Computed values

1. In2MgTe4 [Ama2]: HSE06 hybrid DFT calculated E_g (direct) 1.292 eV
2. ScY3O6 [R-3], +4.5% uniaxial strain along [0001], other dimensions held: TPSSh calculated E_g (direct) 5.364 eV
3. C4H4N8O2 [P21/c], -1.2% uniaxial strain along [001]: r²SCAN+D3(BJ) calculated E_g (direct) 2.510 eV
4. C6H2Cl2O4 [P21/c]: r²SCAN+D3(BJ) calculated E_g (direct) 1.160 eV
5. V2Ca3O8 [C2/m], -2.25% uniaxial strain along [010], other dimensions held: HSE06 hybrid DFT calculated E_g (direct) 5.271 eV [experiment: unstrained V2Ca3O8 (R3c): optical gap 3.55 eV (powder, UV-vis diffuse reflectance onset)]
6. CaBeSbH [P3m1]: HSE06 hybrid DFT calculated E_g (direct) 2.523 eV, G_Hill 42.61 GPa, Hill Young's modulus E_H 101.8 GPa, elastic modulus C11 135.7 GPa, elastic modulus C12 31.92 GPa, elastic modulus C13 23.07 GPa
7. C6Br6 [P21/c], -1.5% biaxial strain in the (100) plane: r²SCAN50 calculated E_g (direct) 6.320 eV
8. Na3Ba3As2Bi [P-62m]: GW (G₀W₀@HSE06) calculated E_g (direct) 1.654 eV